{"formula": "rock-salt ZnTe", "sg": "Fm-3m", "lab value": "ZnTe (zinc blende, F-43m): highest zone-centre phonon = 177 cm⁻¹ (single crystal, 300 K, off-resonance Raman)", "xc": "revPBE", "remark": "without LO-TO splitting", "highest-frequency Γ mode without LO–TO splitting [1/cm]": 77}
{"formula": "Cd2SeTe", "sg": "R3m, No. 160", "case": "+2% biaxial strain in the (0001) plane, other dimensions held", "xc": "PET-OMAD-S (machine-learned potential)", "remark": "without LO-TO splitting", "highest-frequency Γ mode without LO–TO splitting [1/cm]": 164}
{"formula": "Os", "sg": "P6_3/mmc, No. 194", "case": "+2% uniaxial strain along [11-20]", "xc": "r2SCAN", "remark": "without LO-TO splitting", "highest-frequency Γ mode without LO–TO splitting [1/cm]": 220}
{"formula": "fluorite-type Al2Cu", "xc": "r2SCAN", "remark": "without LO-TO splitting", "highest-frequency Γ mode without LO–TO splitting [1/cm]": 287}
{"formula": "MgAl3", "sg": "Cmmm", "xc": "MEAM (force field)", "remark": "without LO-TO splitting", "highest-frequency Γ mode without LO–TO splitting [1/cm]": 330}
{"formula": "LiPt6Zn", "sg": "P4/mmm", "xc": "PET-OMAD-S (machine-learned potential)", "remark": "without LO-TO splitting", "highest-frequency Γ mode without LO–TO splitting [1/cm]": 372}
{"formula": "LaLuO2S", "sg": "P3m1", "case": "+1.5% biaxial strain in the (0001) plane", "xc": "PBE", "remark": "without LO-TO splitting", "highest-frequency Γ mode without LO–TO splitting [1/cm]": 678}
{"formula": "Ruddlesden-Popper Ba2SnO4", "sg": "I4/mmm", "case": "-3.6% biaxial strain in the (001) plane", "xc": "rigid-ion Morse (force field)", "remark": "without LO-TO splitting", "highest-frequency Γ mode without LO–TO splitting [1/cm]": 821}
{"formula": "TiVMoN3", "sg": "P3m1, No. 156", "xc": "PET-OMAD-S (machine-learned potential)", "remark": "without LO-TO splitting", "highest-frequency Γ mode without LO–TO splitting [1/cm]": 634}
{"formula": "In4SbP3", "sg": "P-43m, No. 215", "xc": "GFN1-xTB (tight binding)", "remark": "without LO-TO splitting", "highest-frequency Γ mode without LO–TO splitting [1/cm]": 326}
{"formula": "TiN", "case": "+1% uniaxial strain along [111]", "xc": "PBE", "remark": "without LO-TO splitting", "highest-frequency Γ mode without LO–TO splitting [1/cm]": 501}
{"formula": "CsAu3Se2", "sg": "P-3m1, No. 164", "xc": "PBE", "remark": "without LO-TO splitting", "highest-frequency Γ mode without LO–TO splitting [1/cm]": 232}